Calculated properties

cobalt aluminide (CoAl) (P213, No. 198) by r2SCAN -> minimum optical phonon frequency ω_min at the Γ point (imaginary modes negative) 160.0 cm-1
ordered Cd0.25Zn0.75Se (P-4m2, No. 115), (110) in-plane biaxial strain of +1.5% by DD-r2SCANH -> calculated band-gap energy 2.2 eV; vs expt.: Cd0.25Zn0.75Se (alloy, F-43m): band gap = 2.46 eV (film, 15 K, photoluminescence)
AlNbO4 (Cmmm), -3% uniaxial strain along [100] by SCAN -> volume 10 Å3/atom
MgHgZn3Se5 (magnesium mercury zinc selenide) (R3m, No. 160) by LDA -> calculated lowest direct band-gap energy E_dir 0.260 eV
intermetallic BaNiZn (P-6m2, No. 187) by PBEsol -> average DOS within approximately ±0.2 eV of the Fermi level 0.503 states/eV per atom, Fermi velocity averaged over the Fermi surface 4.419 10⁵ m/s, isotropic shear modulus μ (Hill approximation) 17.66 GPa, Young's modulus E in the Hill approximation 47.23 GPa, c11 75.62 GPa, c12 49.16 GPa
In2Al2N3As (Pm), -1% biaxial strain in the (001) plane by HSE06 -> calculated band-gap energy 0.0 eV
Ni2Pd2GeSi (P4mm, No. 99) by optB88-vdW -> average DOS within approximately ±0.2 eV of the Fermi level 0.158 states/eV per atom
H2InI3Br2 (P1, No. 1) by MACE-MPA-0+D3(BJ) (machine-learned potential) -> E_f -0.6 eV atom⁻¹
TePBr (P3m1) by HSE06+D3(BJ) -> minimum optical phonon frequency ω_min at the Γ point (imaginary modes negative) 81.34 cm-1
Ba2GdSbO6 (Fm-3m) by r2SCAN -> volume 15 Å3/atom
V2GeN (P63/mmc, No. 194) by WC -> average DOS within approximately ±0.2 eV of the Fermi level 0.868 states/eV per atom
ordered FeAl1.5Ga0.5 (C2, No. 5), (001) in-plane biaxial strain of +0.5% by HSE06 -> calculated lowest direct band-gap energy E_dir 1.106 eV, strain energy per atom 0.634 meV per atom, mean in-plane stress σ∥ (positive = tensile) 1.621 GPa